Simulation summary

Calculations on CdI2-type MgI₂ with rev-vdW-DF2 yield a theoretical bandgap energy of 3.4 eV.

With HSE06+D3, we obtain for MnGeP₂ in I4̄2d, #122 (remark: D3 may have made this false) a lattice parameter a of 5.570 angstrom and a c-axis lattice parameter of 10.436 angstrom.

Calculations on VMoO₅ in P4/n, #85 with r2SCANh yield an E_form of -2.3 eV atom⁻¹.

Calculations on CsCl-type RuAl with r²SCAN yield an E_form of -0.7 eV atom⁻¹. Experiment gives it a formation enthalpy of -109 kJ/mol (calorimetry).

With r²SCAN, we obtain for ZnAl2O4 spinel in Fd-3m an atomisation energy per atom of 5.76 eV atom⁻¹.

With r2SCAN0, we obtain for LuCoC₂ in Amm2, #38 a lattice parameter a of 3.453 angstrom, a lattice constant b of 4.413 angstrom and a c-axis lattice parameter of 6.026 angstrom. Experiment gives it a = 3.423, b = 4.489, c = 5.992 Å (orthorhombic CeNiC2-type, 298 K, Amm2 setting, single crystal XRD, on the paper's own axes).

Calculations on fluorite-type SrCl₂ with vdW-DF2 yield a lattice parameter a of 7.114 angstrom. Measurements on SrCl2 (Fm-3m) find a = 6.977 Å (fluorite type).

Calculations on AlVTe2O8 in P21/c with rev-vdW-DF2 yield an E_form of -2.0 eV atom⁻¹.